KLiHfTe3 (Cmcm)
functional: DFT-r2SCAN
remark: without LO-TO splitting
maximum zone-center phonon frequency (no LO-TO splitting): 388 cm^-1

BiPaO4 (Pnna)
functional: DFT-r2SCAN
remark: without LO-TO splitting
maximum zone-center phonon frequency (no LO-TO splitting): 774 cm^-1

CsNa2PS4 (Pmn2_1)
functional: r²SCAN+rVV10
remark: without LO-TO splitting
maximum zone-center phonon frequency (no LO-TO splitting): 559 cm^-1

beryllium molybdate (I-4)
functional: DFT-r2SCAN
remark: without LO-TO splitting
maximum zone-center phonon frequency (no LO-TO splitting): 1052 cm^-1

sodium hydroxide (P2_1/c)
functional: r²SCAN+rVV10
remark: without LO-TO splitting
maximum zone-center phonon frequency (no LO-TO splitting): 3632 cm^-1

barium cyanamide (R-3m)
functional: DFT-HSE06
remark: without LO-TO splitting
maximum zone-center phonon frequency (no LO-TO splitting): 2026 cm^-1
experiment: BaCN2 (tetragonal, I4/mcm): highest zone-centre phonon 1960 cm⁻¹ (powder, FT-IR)

potassium nitrate (P6_3/mmc)
functional: DFT-r2SCAN
remark: without LO-TO splitting
maximum zone-center phonon frequency (no LO-TO splitting): 1411 cm^-1

CsScF4 (P4/mmm)
functional: DFT-r2SCAN
remark: without LO-TO splitting
maximum zone-center phonon frequency (no LO-TO splitting): 497 cm^-1